Computed values

compound	space group	system	experimental value	functional	remark	calculated electronic band gap [eV]
InAl3N2P2	P3m1, No. 156	cell parameters taken from GaAl3N2P2	-	LAK	-	0.54
PbGeSeO6	P312, No. 149	uniaxially strained by +0.75% along [0001]	-	LDA	-	1.53
UAgCu4	F-43m, No. 216	-	band gap = 0 eV (a metal, no gap)	HSE06	not the ground state	0.00
Ga7AlTeSe7	P3m1, No. 156	-	-	DD-RSH-CAM	-	1.74
ordered Mg0.4Zn0.6O	Imm2, No. 44	-4.5% equibiaxial strain in (001), other strain components zero	Mg0.4Zn0.6O (alloy, wurtzite, P63mc): optical gap = 4.35 eV (film, 298 K, direct-gap plot, excitonic edge, barrier layer, optical transmittance)	PBEsol	-	1.70
CuCd2InSe4	Cm	-	CuCd2InSe4 (alloy, F-43m): band gap = 1.05 eV	r²SCAN	-	0.00
Ag2CuIn	P3m1, No. 156	under an applied pressure of 4 GPa	-	PBEsol	-	0.00
Ba2BiTaO6	R-3	+3.6% shear strain between [1-100] and [0001]	Ba2BiTaO6 (R-3): band gap = 3.2 eV (film, 40 nm, optical absorption)	HSE12	-	3.90
Sc4BiSe3	Pmmm, No. 47	uniaxially strained by +1.2% along [010]	-	PBEsol+SOC	-	0.00
HfSSe	C2/m, No. 12	-	-	HSE06+D3(BJ)	-	1.36
Cu7Ag	P-6m2, No. 187	-	-	PBEsol	-	0.00
ordered In0.5Sc0.5N	P3m1, No. 156	-	-	LDA	-	0.80
Ca5Ag4Al	P4/mmm, No. 123	-	-	HSE06	-	0.00
Mn2Co3Sn	P-3m1, No. 164	-	-	LDA	-	0.00
Zn6SSe2Te3	Aem2	-	-	HSE06	-	1.90
InGa3Sb2As2	P3m1, No. 156	uniaxially strained by +2.4% along [1-100]	-	HSE06	-	0.00